1. Sn2Cd2SeTe3 (R3m), on the lattice of Sn2Ge2SeTe3: HSE06 average DOS within approximately ±0.2 eV of the Fermi level 0.130 states/eV per atom
2. tantalum(IV) oxide (TaO2) (P-3m1): TASK average DOS within approximately ±0.2 eV of the Fermi level 0.711 states/eV per atom, average Fermi velocity 3.050 10⁵ m/s
3. Ir1 Pt1 (P4/mmm): LDA average DOS within approximately ±0.2 eV of the Fermi level 1.438 states/eV per atom
4. In3 Ta5 (Cmmm): rSCAN average DOS within approximately ±0.2 eV of the Fermi level 0.526 states/eV per atom
5. Zr3TaN (Pm-3m): r2SCAN average DOS within approximately ±0.2 eV of the Fermi level 0.594 states/eV per atom, direction-averaged Drude plasma frequency 4.663 eV, orientationally averaged ρλ figure of merit 11.67 10⁻¹⁶ Ω m²
6. Ag1 Si1 Sr1 (P63/mmc): r2SCAN+SOC average DOS within approximately ±0.2 eV of the Fermi level 0.799 states/eV per atom
7. Ag1 Al2 Cu1 (Cmme): HSE06 average DOS within approximately ±0.2 eV of the Fermi level 0.235 states/eV per atom
8. L21 TiCo2Al, ε_[110] = +2%, uniaxial: vdW-DF-cx average DOS within approximately ±0.2 eV of the Fermi level 0.551 states/eV per atom, average Fermi velocity 2.825 10⁵ m/s, spin polarization near the Fermi level 45.02 %, largest atomic spin magnetic moment 0.520 μ_B [measured: unstrained TiCo2Al (Fm-3m): ordered moment 0.35 μB (for Co)]
9. CaLa2Te3 (P-3m1), +5.4% shear strain between [0001] and [1-100]: HSE06 average DOS within approximately ±0.2 eV of the Fermi level 0.316 states/eV per atom, E(ε) − E(0) 12.99 meV/atom, τ 2.357 GPa
10. Au1 La1 Si1 (I-4m2): r2SCAN+D4 average DOS within approximately ±0.2 eV of the Fermi level 0.575 states/eV per atom
11. YSc2Al6 (P6/mmm): LDA average DOS within approximately ±0.2 eV of the Fermi level 0.390 states/eV per atom
12. Ge4 Sn1 (R3m), +1.6% strain along [0001], no Poisson relaxation: PBEsol average DOS within approximately ±0.2 eV of the Fermi level 0.065 states/eV per atom, E(ε) − E(0) 2.422 meV/atom, applied uniaxial stress (σ > 0 for tension) 1.842 GPa
13. Au1 Hg3 Pt2 (P4/mmm), at p = 3 GPa: r2SCAN+SOC average DOS within approximately ±0.2 eV of the Fermi level 0.302 states/eV per atom
14. C3 Mo2 Ti1 Zr3 (P3m1): revTPSS average DOS within approximately ±0.2 eV of the Fermi level 1.024 states/eV per atom
15. Ge1 Sn1 (P63mc): r2SCAN average DOS within approximately ±0.2 eV of the Fermi level 0.017 states/eV per atom
16. In4 Rh3 (R-3m): rSCAN average DOS within approximately ±0.2 eV of the Fermi level 0.483 states/eV per atom
17. In1 La2 O1 Zr1 (P4/mmm): PBEsol average DOS within approximately ±0.2 eV of the Fermi level 0.917 states/eV per atom, G_H 34.49 GPa, Hill-averaged Young's modulus 91.04 GPa, stiffness matrix element C11 149.3 GPa, stiffness matrix element C12 19.93 GPa, stiffness matrix element C13 64.07 GPa
18. TiAl3-type Pd3In (I4/mmm), +2% biaxial strain in the (110) plane, other dimensions held: LDA average DOS within approximately ±0.2 eV of the Fermi level 0.458 states/eV per atom, average Fermi velocity 5.806 10⁵ m/s, E(ε) − E(0) 14.76 meV/atom, mean biaxial stress (tension positive) 7.389 GPa
19. As2 Pd2 Y1 (P-3m1): HISS+SOC average DOS within approximately ±0.2 eV of the Fermi level 0.532 states/eV per atom
20. Ni1 Si1 Ta1 (F-43m): HSE06 average DOS within approximately ±0.2 eV of the Fermi level 0.513 states/eV per atom, average Fermi velocity 5.101 10⁵ m/s, G_H 83.38 GPa, Hill-averaged Young's modulus 220.3 GPa, stiffness matrix element C11 308.1 GPa, stiffness matrix element C12 153.7 GPa
21. Mo3 W4 (R3m): r2SCAN average DOS within approximately ±0.2 eV of the Fermi level 0.465 states/eV per atom
22. Nb1 Pt2 Ru4 Ta1 (I4/mmm): r2SCAN average DOS within approximately ±0.2 eV of the Fermi level 0.738 states/eV per atom
23. Ag1 Al1 Pd2 (P4/mmm): r2SCAN average DOS within approximately ±0.2 eV of the Fermi level 0.284 states/eV per atom, average Fermi velocity 9.213 10⁵ m/s, direction-averaged Drude plasma frequency 6.926 eV, ħω_p,ab 6.370 eV, intraband plasma frequency ω_p (E ∥ c) 7.922 eV, orientationally averaged ρλ figure of merit 10.78 10⁻¹⁶ Ω m²
24. D022 VNi3, +1.5% (001) biaxial strain, out-of-plane dimension fixed: r2SCAN+rVV10 average DOS within approximately ±0.2 eV of the Fermi level 0.627 states/eV per atom, average Fermi velocity 2.840 10⁵ m/s, E(ε) − E(0) 7.778 meV/atom, mean biaxial stress (tension positive) 7.592 GPa